GGA-PBEsol run on orthorhombic GdAlO3, point defect Sn(Al), 1 of 8 replaced finished: calculated widest gap near the Fermi level = 3.754 eV, calculated gap between filled and empty levels = 0.000 eV [experiment: undoped GdAlO3 (Pnma): optical gap = 7.08 eV (host exciton energy)]
HSE run on rhombohedral ordered Ga0.8Al0.2As0.8Sb0.2 (R3m), point defect V(Ga)[0] (site 1 of 4), periodic cell with 30 atoms finished: calculated widest gap near the Fermi level = 0.226 eV, calculated gap between filled and empty levels = 0.000 eV
GGA-PBEsol run on B1 CrN, point defect Si(Cr), 1 of 16 replaced (remark: not the ground state) finished: lattice constant a = 4.054 Å, mean distance from the doped site to its 6 nearest neighbours = 1.900 Å, change in volume per atom = -0.286 %
SOGGA run on triclinic SrAg3Ga2 (P-1), point defect C(i)[0], relative to the pure elements, supercell of 24 atoms (remark: doubtful: it includes the strain energy of another functional's geometry) finished: formation energy = 2.97 eV